DFT results

In2Ga4Te5Se [Cm], +3% biaxial strain in the (010) plane
functional: HSE06+D3
calculated smallest direct gap: 1.605 eV
energy relative to the unstrained cell: 6.514 meV/atom
mean in-plane stress, positive in tension: 1.077 GPa

GeS [Amm2], on the lattice of SnS
functional: r²SCAN+rVV10
median energy of the optical transitions: 3.421 eV

Be₄FeSi [F4̄3m]
functional: BEEF-vdW
formation energy: -0.22 eV/atom

Pt4Cu3Al [I4/mmm], +1% biaxial strain in the (001) plane
functional: DFT-r2SCAN
volume: 13.7 Å³/atom

Cu₄AgAl₅ [P4/mmm]
functional: DFT-r2SCAN
lowest optical phonon at the zone centre (negative if imaginary): 31.97 cm⁻¹

Ba2UNiO6 [Fm-3m]
functional: DFT-r2SCAN
bulk modulus: 126 GPa

Fe₇Pt [P4/mmm]
functional: SevenNet-0 (machine-learned potential)
elastic constant C44: 81.49 GPa
Poisson's ratio (Hill average): 0.414
longitudinal speed of sound in a polycrystal: 5.155 km/s
transverse speed of sound in a polycrystal: 1.978 km/s
elastic Debye temperature: 288.9 K

HgSnSTe [P2/m]
functional: DFT-r2SCAN
density: 7.573 g/cm³
mean distance to the nearest neighbour: 2.902 Å
lattice constant a: 7.250 Å
lattice constant b: 4.222 Å
lattice constant c: 7.287 Å
β of the conventional cell: 109.7 °

Ba2FeNbO6 [Fm-3m]
functional: DFT-r2SCAN
remark: not the ground state
volume: 13.4 Å³/atom

Zr3Ru2Cu [P4/mmm], on the lattice of Zr3Fe2Cu
functional: optB88-vdW
density of states within about 0.2 eV of the Fermi level: 0.612 states/eV per atom

Ba₆MoWO₁₂ [R3̄], under biaxial strain of +2% in the (101̄0) plane
functional: PET-MAD-S 1.6 (machine-learned potential)
energy relative to the unstrained cell: 5.743 meV/atom
mean in-plane stress, positive in tension: 2.493 GPa

In5AlN3As3 [P3m1], +1.5% shear strain between [0001] and [11-20]
functional: DFT-HSE06
density of states within about 0.4 eV of the Fermi level: 0.060 states/eV per atom

Al₃PAs₂ [I4̄m2]
functional: LAK
remark: doubtful
electron effective mass: 0.35 m_e

C₆H₆O₇ [P2₁2₁2₁], under 2 GPa
functional: PET-MAD-S 1.6+D3(BJ) (machine-learned potential)
volume: 8.5 Å³/atom
measured: C6H6O7 (P212121) at ambient pressure: volume = 9.64 Å³/atom (292 K, diffraction)

lutetium oxybromide (LuOBr) [Pmmn], fixed ScOBr cell
functional: DSH
calculated band gap: 6.82 eV

VTiPtSe₆ [P3m1], fixed VSnPtSe₆ cell
functional: rev-vdW-DF2
density of states within about 0.2 eV of the Fermi level: 0.496 states/eV per atom
spin polarisation near the Fermi level: 52.07 %
largest spin moment on one atom: 1.409 μB

CuAuNiSn2 [P3m1]
functional: RPA@r²SCAN
remark: doubtful: it includes the strain energy of another functional's geometry
formation energy: -0.16 eV/atom

C₃₁H₂₇NO [P1], under biaxial strain of -1.2% in the (100) plane
functional: DD-RSH-CAM
calculated band gap: 4.31 eV

willemite-II silicon nitride, under biaxial strain of +1.5% in the (001) plane
functional: GFN1-xTB (tight binding)
remark: doubtful
hole mass (harmonic mean over directions): 2.408 m_e

Ca₄FeNi₂C₅ [C2/m], under biaxial strain of +3% in the (001) plane
functional: DFT-HSE06
remark: not the ground state
density of states within about 0.4 eV of the Fermi level: 0.148 states/eV per atom
spin polarisation near the Fermi level: -2.06 %
largest spin moment on one atom: 2.854 μB

Ni₆SiSb [P4/mmm]
functional: BLYP
formation energy: -0.08 eV/atom

MgLa₂ZrO₆ [R3̄], under biaxial strain of +1% in the (0001) plane
functional: DFT-HSE06
onset of strong absorption (10 per μm): 6.567 eV
reflectance at 589 nm: 11.43 %
refractive index at 589 nm: 2.021
extinction coefficient at 589 nm: 0.000
refractive index at 193 nm: 2.766
extinction coefficient at 193 nm: 0.069

B1 tantalum carbide, under biaxial strain of +1.6% in the (001) plane
functional: rVV10
volume: 11.7 Å³/atom
measured: unstrained TaC (Fm-3m): volume = 11.04 Å³/atom (diffraction)

Ca6SnSiO2 [P4/mmm]
functional: DFT-PBEsol
lowest optical phonon at the zone centre (negative if imaginary): 54.34 cm⁻¹

Mo3S3SeTe2 [Cm]
functional: TM
hole mass (harmonic mean over directions): 1.021 m_e

Sc4CGa2 [I4/mmm]
functional: DFT-PBEsol
lowest optical phonon at the zone centre (negative if imaginary): 124.0 cm⁻¹

Ba₃SnO₅ [P4̄3m], fixed Ba₃GeO₅ cell
functional: evGW0@r²SCAN
calculated smallest direct gap: 2.954 eV

Cs₃YF₆ [Fm3̄m]
functional: PBEsol+U
electron effective mass: 0.47 m_e

CaCu₄P₂ [R3̄m]
functional: PBEsol+D3(BJ)
remark: doubtful: it includes the strain energy of another functional's geometry
formation energy: -0.44 eV/atom

Mg2PSb3 [Cmc21]
functional: GAM
remark: doubtful
electron effective mass: 0.53 m_e

Hf₃Rh [Pm3̄n]
functional: DFT-r2SCAN
remark: without LO-TO splitting
highest zone-center phonon: 207 cm-1

LaSH [P-6m2]
functional: DFT-r2SCAN
remark: without LO-TO splitting
highest zone-center phonon: 1097 cm-1